calcium tin oxide (P4mm, #99)
functional: DFT-LDA
energy relative to the Pm-3m structure: -33.93 meV/atom

FeB-type hafnium monosilicide
functional: r²SCAN
remark: doubtful: it includes the strain energy of another functional's geometry
energy of formation: -0.85 eV/atom
experiment: formation enthalpy = -34 kcal/mol (298 K, listed as formation energy)

Pb3Si5C4 (P3m1), on the lattice of Sn3Si5C4
functional: GGA-PBEsol
mean distance to the nearest neighbour: 2.037 Å
mean distance from the Pb site to its first shell of neighbours: 2.832 Å

CaLuAl₄Ge₄ (calcium lutetium aluminum germanide) (No. 10)
functional: GGA-PBE
density of states within about 0.2 eV of the Fermi level: 0.203 states/eV per atom

CaCuGaP<sub>2</sub> (I-4m2, #119)
functional: GGA-PBEsol
energy of formation: -0.52 eV/atom

TiNiAl<sub>2</sub> (I4/mmm, #139)
functional: r²SCAN
density of states within about 0.2 eV of the Fermi level: 0.639 states/eV per atom
mean Fermi velocity: 3.189 10⁵ m/s
spin polarisation near the Fermi level: 47.79 %
largest spin moment on one atom: 1.183 μB

SbB5N6 (R32)
functional: PBE+D3(BJ)
density: 3.446 g/cm³
mean distance to the nearest neighbour: 1.528 Å
lattice constant a: 4.686 Å
lattice constant c: 19.75 Å
mean distance from the Sb site to its 3 nearest neighbours: 2.072 Å

CsTlPtCl3Br3 (R3m)
functional: r²SCAN
calculated smallest direct gap: 1.837 eV

In<sub>2</sub>PBr (P-6m2, #187), on the lattice of In2PCl
functional: HSE06@PBE
calculated smallest direct gap: 0.685 eV

RuRhCo2Al4 (Pmm2), +1.6% uniaxial strain along [010], other dimensions held
functional: GGA-PBEsol
density of states within about 0.4 eV of the Fermi level: 0.414 states/eV per atom
energy relative to the unstrained cell: 3.452 meV/atom
uniaxial stress, positive in tension: 5.712 GPa

titania-II, -2.4% biaxial strain in the (010) plane
functional: RPBE
calculated band gap: 2.68 eV
experiment: TiO2 (Pbcn): optical gap = 3.18 eV (nanostructure, roughly, taken as an indirect gap, at an unstated temperature, by EELS and diffuse reflectance, on a nanocrystalline powder)

Ta<sub>4</sub>C<sub>3</sub>N (Pm-3m, #221)
functional: GGA-PBEsol
calculated band gap: 0.00 eV

cubic perovskite lead titanium oxide, started as Pmmm
functional: DFT-LDA
shear modulus (Hill average): 105.9 GPa
Young's modulus (Hill average): 271.5 GPa
Poisson's ratio (Hill average): 0.282
longitudinal speed of sound in a polycrystal: 6.367 km/s
transverse speed of sound in a polycrystal: 3.511 km/s
experiment: PbTiO3 (P4mm): Young's modulus = 81 GPa (298 K); PbTiO3 (perovskite, P4mm): Poisson's ratio = 0.2 (ceramic, approximate)

ZrCrN2 (P-6m2)
functional: r2SCAN+rVV10
net moment: 0.56 μB/atom

SeMoO<sub>6</sub> (P4/mmm, #123)
functional: GGA-PBE
energy of formation: -0.88 eV/atom

ZnSnO<sub>2</sub> (Imma, #74)
functional: DFT-LDA
mean electron mass: 0.23 m_e